{"formula": "ordered Sc2As0.5Sb0.5Bi", "sg": "#10", "case": "point defect P_Bi (site 1 of 2), substituted fraction x = 1/8", "xc": "GGA-PBEsol", "density of states within about 0.4 eV of the Fermi level [states/eV per atom]": 0.250}
{"formula": "Hf3TaS4Se4", "sg": "#8", "xc": "optB88-vdW", "density of states within about 0.4 eV of the Fermi level [states/eV per atom]": 0.274}
{"formula": "MgBeZn2Te4", "sg": "#156", "case": "(11-20) face, thickness t = 8.5 Å", "xc": "r²SCAN", "electron affinity [eV]": 2.88}
{"formula": "Fe4Pt", "sg": "I4/m", "xc": "r²SCAN", "formation energy [eV/atom]": -0.17}
{"formula": "AuCu3-type YPd3", "experimental value": "formation enthalpy = -316 kJ/mol (give or take 0.067, by direct synthesis calorimetry)", "xc": "PET-OMAD-S (machine-learned potential)", "formation energy [eV/atom]": -0.87}
{"formula": "InGaBP3", "sg": "#8", "xc": "HSE", "lattice constant a [Å]": 12.41, "lattice constant b [Å]": 3.677, "lattice constant c [Å]": 5.402, "density [g/cm³]": 4.314, "mean distance to the nearest neighbour [Å]": 2.147, "β of the conventional cell [°]": 115.8}
{"formula": "In4AlAs5", "sg": "I-4", "case": "(100) surface, 19.0 Å film", "xc": "r²SCAN", "ionization potential [eV]": 4.85}
{"formula": "ordered YSc0.75In0.25N2", "sg": "#10", "case": "point defect Vac_N^{0} (site 2 of 4), relative to the pure elements, supercell of 32 atoms", "xc": "r²SCAN", "formation energy [eV]": 4.09}
{"formula": "ordered Zr0.5Ti0.5Se1.5Te0.5", "sg": "#156", "case": "point defect Hf_Ti, substituted fraction x = 1/4", "xc": "TASK", "remark": "doubtful", "density of states within about 0.4 eV of the Fermi level [states/eV per atom]": 0.204}
{"formula": "Ti4CoNiAl5", "sg": "Pm", "xc": "HSEsol", "density of states within about 0.4 eV of the Fermi level [states/eV per atom]": 0.384, "energy of mixing from Ti4Co2Al5 and Ti4Ni2Al5 in the P2/m structure [meV/atom]": -1.485}
{"formula": "BaMg2O3", "sg": "Immm", "case": "(100) surface, 7.1 Å film", "xc": "HISS", "ionization potential [eV]": 5.90}
{"formula": "Hf4W2Al5Sn", "sg": "Cm", "case": "close pair", "xc": "GGA-PBEsol", "density of states within about 0.4 eV of the Fermi level [states/eV per atom]": 0.614, "interaction energy of the pair (negative for attraction) [eV]": 0.202}